La3Th2Si3C in P63/mcm, (21-30) face by DFT-r2SCAN -> work function Φ 2.98 eV
CaTe in P63/mmc by HSE06+D3 -> computed E_gap 2.65 eV [experimental value: CaTe (Fm-3m): optical gap = 4.1 eV]
Ni9Au2O13 in P2/m, (001) face, slab: large by DFT-r2SCAN -> E_ads of H2O (r2SCAN) -1.83 eV
TiNbCoNiSi2 in Pmc21 by DFT-r2SCAN -> average volume per atom 13.1 Å^3/atom